GaAl3Sb2As2 in P-4m2 was studied in HSE06 with spin-orbit coupling, where its theoretical bandgap equals 0.97 eV.

CdZnSn2N4 in Pc was studied in HSE06 hybrid DFT, where its theoretical bandgap equals 1.07 eV.

Y2AlSiSe4 in P-3m1 was studied in HSE06 hybrid DFT, where its theoretical bandgap equals 0.97 eV.

YCu2ScTe4 in P3m1 was studied in HSE06 hybrid DFT, where its theoretical bandgap equals 1.10 eV.

Mg10(CN2)9Br2 in P-3m1 was studied in HSE06 hybrid DFT, where its theoretical bandgap equals 3.41 eV.

In the lab, Cu3VO4 (I-42m) shows an optical gap of 1.17 eV (roughly, at an unstated temperature, by diffuse reflectance, on a powder). Cu3VO4 in C222 was studied in r²SCAN+U, where its theoretical bandgap equals 0.57 eV.

MgCrN2 in C2/c was studied in r2SCAN meta-GGA, where its theoretical bandgap equals 0.00 eV.

ZnAl2Te4 in P-421m was studied in DD-r²SCANH with spin-orbit coupling, where its theoretical bandgap equals 2.43 eV.

Mo3N3H in P-3m1 was studied in r2SCAN meta-GGA, where its theoretical bandgap equals 0.00 eV.

AcPtGa3 in I4mm was studied in r2SCAN meta-GGA, where its theoretical bandgap equals 0.00 eV.

Within r2SCAN meta-GGA, GaVO4 in I-43d is found to have a theoretical bandgap of 4.09 eV.

CsCa2Cl5 in Cmmm was studied in r²SCAN+rVV10, where its theoretical bandgap equals 5.34 eV.

Se2S7 in P31 was studied in r²SCAN+rVV10, where its theoretical bandgap equals 2.04 eV.

Within HSE06 hybrid DFT, MgMo2O7 in C2/c is found to have a theoretical bandgap of 5.20 eV.

CsTaW3Te2S6 in P63/mmc was studied in HSE06 hybrid DFT, where its theoretical bandgap equals 1.62 eV.

Within r²SCANh, Ag16Cd8SnGe8S31 in P1 is found to have a theoretical bandgap of 0.94 eV.

Within HSE06 hybrid DFT, LiScSe2 in R-3m is found to have a theoretical bandgap of 1.97 eV.

In the lab, BaO (Fm-3m) shows a band gap of 4.2 eV (single crystal). NiAs-type BaO in P63/mmc was studied in evGW0, where its theoretical bandgap equals 4.31 eV.

Within HSE06 hybrid DFT, Fe2GeSi in P4/mmm is found to have a theoretical bandgap of 0.00 eV.

Experimentally, V3AsN (Cmcm) has a band gap of 0 eV (filled Re3B type, a metal, no gap). V3AsN in Cmcm was studied in r2SCAN meta-GGA, where its theoretical bandgap equals 0.00 eV.

In the lab, ZnMoO4 (P2/c) shows a band gap of 3.22 eV (wolframite). Within HSE06 hybrid DFT, ZnMoO4 in P2/c is found to have a theoretical bandgap of 3.56 eV.

CaSc7In8Te16 in C2/m was studied in r2SCAN meta-GGA, where its theoretical bandgap equals 0.00 eV.

Within r2SCAN meta-GGA, Hf3Sn2O8 in Pc is found to have a theoretical bandgap of 2.69 eV.

Zr5Pt2Cu3In3Sn2 in C2 was studied in HSE06 hybrid DFT, where its theoretical bandgap equals 0.30 eV.

Na2BeI4 in I-42m was studied in HSE06 hybrid DFT, where its theoretical bandgap equals 5.05 eV.

Within HSE06 hybrid DFT, LiSr2IrO6 in I4/m is found to have a theoretical bandgap of 0.36 eV.

SbAsSeS2 in P21/c was studied in DD-r²SCANH with spin-orbit coupling, where its theoretical bandgap equals 2.45 eV.

Nb3O4(PO4)2F in P21/c was studied in HSE06 hybrid DFT, where its theoretical bandgap equals 3.94 eV.

Within B3LYP, Zn8Be8Ge15RuN32 in P-4 is found to have a theoretical bandgap of 2.43 eV.

MoIn15Al16Sb32 in P-42m was studied in HSE06 hybrid DFT, where its theoretical bandgap equals 0.62 eV.

LaTiSbO6 in P-1 was studied in r2SCAN meta-GGA, where its theoretical bandgap equals 3.48 eV.

Within r²SCAN+U+rVV10, MnHAsO3 in P-31m is found to have a theoretical bandgap of 2.07 eV.